- rhombohedral AlGaO3 (R3m, #160), at 0.5 GPa: rev-vdW-DF2 cell length a 3.032 Å, c-axis length 19.32 Å, calculated density 4.686 g/cm3, mean distance to the closest neighbouring atom 1.861 Å, minimum distance from Al to its nearest neighbors 1.898 Å, maximum first-shell bond length around aluminum 2.092 Å
- cubic BiScRa2O6 (Fm-3m, #225): PET-MAD-S 1.6 (machine-learned potential) lowest optical-branch frequency at the BZ center (negative for an imaginary mode) 24.62 cm^-1
- AuBiO2 (C2/m): HSE06 electron effective mass m* 0.34 m_0
- cubic AlW6Ge (Pm-3, #200): r²SCAN calculated density 16.31 g/cm3, mean distance to the closest neighbouring atom 2.553 Å, cell length a 4.966 Å, avg. NN distance at the W site (14 neighbors) 2.885 Å
- Hf2GaC (P63/mmc): AM05 mean atomic volume 16 Å³ per atom
- orthorhombic AuFrS (Cmcm, #63): HISS theoretical band-gap energy 2.9 eV
- tetragonal Mo7Ti (P4/mmm, #123), -1% biaxial strain in the (001) plane: EAM (force field) lowest optical-branch frequency at the BZ center (negative for an imaginary mode) 154.9 cm^-1
- orthorhombic CuNiY2 (Amm2, #38): r²SCAN mean atomic volume 21 Å³ per atom
- orthorhombic Al3Ru6TaZr2 (Cmmm, #65), on the lattice of Zr2TaRu6In3: r2SCAN+SOC average DOS within approximately ±0.4 eV of the Fermi level 0.480 states/eV per atom
- Al4Se3S3 (Cm), +0.5% uniaxial strain along [001]: rVV10 strain-induced change in total energy 0.156 meV atom⁻¹, longitudinal stress in uniaxial tension (+) or compression (−) 0.450 GPa
- rhombohedral ReB2 (R-3m, #166), +1.6% biaxial strain in the (10-10) plane, other dimensions held: PBEsol average DOS within approximately ±0.2 eV of the Fermi level 0.293 states/eV per atom, strain-induced change in total energy 11.53 meV atom⁻¹, half-trace of the in-plane stress tensor (compression negative) 12.52 GPa
- rhombohedral TlCdPSe (R3m, #160): HSE06 theoretical band-gap energy 0.3 eV
- monoclinic Pt3Mn6W2Mo (C2/m, #12): MACE-MPA-0 (machine-learned potential) Hill shear modulus 91.80 GPa, E_VRH 235.2 GPa, highest phonon frequency at q = 0 for the cell used in the calculation 248.1 cm^-1, enthalpy of mixing ΔH_mix from the P4/mmm end members MoMn2Pt and WMn2Pt 3.310 meV atom⁻¹, ν_VRH 0.281, longitudinal wave velocity of the polycrystalline aggregate 4.694 km s⁻¹
- monoclinic NbBi2KO6 (C2/m, #12): r²SCAN (remark: without LO-TO splitting) highest optical phonon frequency at Γ 825 cm^-1
- orthorhombic AlAg4 (Immm, #71): PBEsol lowest optical-branch frequency at the BZ center (negative for an imaginary mode) 61.32 cm^-1
- tetragonal SrBaCl4 (P4/mmm, #123): HSE06 (remark: doubtful: it includes the strain energy of another functional's geometry) enthalpy of mixing ΔH_mix from the Fm-3m end members SrCl2 and BaCl2 7.782 meV atom⁻¹
- tetragonal Pt2Si (I4/mmm, #139), +5.4% shear strain between [110] and [001]: HISS lowest optical-branch frequency at the BZ center (negative for an imaginary mode) 146.1 cm^-1
- tetragonal FePtCaSi2 (I-4m2, #119): PBEsol mean atomic volume 16 Å³ per atom
- rhombohedral PbS2 (R-3m, #166): rVV10 calculated density 6.158 g/cm3, mean distance to the closest neighbouring atom 2.797 Å, cell length a 4.023 Å, c-axis length 46.99 Å, avg. NN distance at the Pb site (6 neighbors) 2.801 Å
- rhombohedral Al3PtLa2 (R-3m, #166): HSEsol theoretical band-gap energy 0.0 eV
- trigonal Cu2Ag2LaMg (P-3m1, #164): PBEsol (remark: without LO-TO splitting) highest optical phonon frequency at Γ 228 cm^-1
- SnSi7 (P-4m2), +2.4% biaxial strain in the (001) plane: PBEsol mean atomic volume 22 Å³ per atom
- BaSr3Bi2O (Immm): LDA (remark: doubtful: it includes the strain energy of another functional's geometry) enthalpy of mixing ΔH_mix from the I4/mmm end members Ba4Bi2O and Sr4Bi2O 54.33 meV atom⁻¹
- monoclinic Ca3Sr5N4Se (Cm, #8): HSE06 average nearest-neighbor distance around Ca (CN = 3) 2.461 Å, average nearest-neighbor distance around Sr (CN = 3) 2.645 Å
- orthorhombic AgCNS, -1% biaxial strain in the (001) plane: MACE-MPA-0+D3(BJ) (machine-learned potential) mean atomic volume 20 Å³ per atom [expt.: unstrained AgCNS (Pnnm): volume = 20.16 Å³/atom (diffraction)]
- wurtzite ZnS, +6.75% shear strain between [1-100] and [0001]: Stillinger-Weber (force field) strain-induced change in total energy 6.558 meV atom⁻¹, shear stress component 1.731 GPa
- Sc2Rh6B (Fm-3m): PBEsol lowest optical-branch frequency at the BZ center (negative for an imaginary mode) 122.0 cm^-1, EPC constant λ 0.255, electronic MFP λ_e (T = 300 K) 9.538 nm
- orthorhombic TiZr2HfN4 (Pmmm, #47): GAM mean atomic volume 12 Å³ per atom
- tetragonal InZnScLu (I4/mmm, #139): r²SCAN lowest optical-branch frequency at the BZ center (negative for an imaginary mode) 73.27 cm^-1
- tetragonal Al2PtMo (P4/mmm, #123), -3% biaxial strain in the (001) plane: rSCAN mean atomic volume 14 Å³ per atom
- cubic CrNb3C4 (Pm-3m, #221): HISS (remark: doubtful) enthalpy of mixing ΔH_mix from the Fm-3m end members NbC and CrC -49.92 meV atom⁻¹
- VRh2Pt (Ama2): PET-OMat-S (machine-learned potential) Hill shear modulus 106.3 GPa, E_VRH 277.9 GPa, ν_VRH 0.307, longitudinal wave velocity of the polycrystalline aggregate 5.360 km s⁻¹, transverse wave speed c_T in a polycrystalline solid 2.826 km s⁻¹, Debye temperature from elastic constants 389.5 K